Computed values

At the PBEsol level, La4Pd3PtBi4 (space group No. 215) shows a ρ of 9.849 g/cm³, a mean nearest-neighbour distance of 2.960 Å, a cell parameter a of 6.849 Å and a mean distance d_avg of the 4 nearest atoms from the La site of 2.966 Å.
At the ωB97X level, sodium monoxide (space group No. 136) shows an average volume per atom of 16.7 Å^3/atom. Measurements on Na2O (Fm-3m) find a volume of 14.25 Å³/atom (diffraction).
At the r²SCAN+D3(BJ) level, InGa5Sb6 (space group No. 156) (-3% (10-10) biaxial strain, out-of-plane dimension fixed) shows a calculated band gap Eg of 0.00 eV.
At the HSE06 level, YMoN3 (space group No. 26) shows a calculated lowest direct bandgap of 2.674 eV.
According to PET-OMat-S (machine-learned potential), CaLa2Te3 (space group P-3m1) (+1.8% shear strain between [0001] and [1-100]) has a strain energy per atom of 1.328 meV atom⁻¹ and a shear stress of 0.698 GPa.
According to r2SCAN, cubic BaMoO3 (ε_biax = +2.4% in the (001) plane) (remark: doubtful) has a strain energy per atom of 14.82 meV atom⁻¹.
At the r²SCAN+D3(BJ) level, Hf2SnS4Se2 (space group No. 164) (+1.8% shear deformation between [0001] and [1-100]) shows a lowest Γ-point phonon frequency excluding acoustic modes (imaginary reported as negative) of 15.47 1/cm.
At the r2SCAN level, SrTiF6 (space group Fm-3m) shows a heat of formation of -3.93 eV/atom.
At the SOGGA level, NaHgBiBr3Cl3 (space group No. 1) shows an average ε∞ of 3.607 and an isotropically averaged refractive index n(λ → ∞) of 1.899.
According to r²SCAN0, AgCuHgSnSe4 (space group I-4) has a calculated band gap Eg of 1.02 eV.
At the HSE06 level, ordered Ga0.8Al0.2Sb0.2As0.8 (space group No. 160) shows a heat of formation of -0.42 eV/atom.
According to AFQMC, KNaSbH (space group P3m1) has a cohesive energy per atom of 2.130 eV/atom.
According to RPA@r²SCAN, tantalum diboride (space group No. 59) has a heat of formation of -0.31 eV/atom. In the lab, TaB2 (hexagonal, P6/mmm) shows a formation enthalpy of -209.3 kJ/mol, or -0.7231 eV/atom.
At the r²SCAN+SOC level, Ti2HfC (space group No. 194) shows an average volume per atom of 15.3 Å^3/atom.
According to GW (G0W0 from HSE06), GaIn2BP4 (space group No. 6) has a calculated lowest direct bandgap of 1.328 eV.
At the HSE06 level, ordered Rb0.5Li0.5TaO3 (space group No. 25) (at the lattice parameters of KLiTa2O6) shows a calculated lowest direct bandgap of 3.812 eV.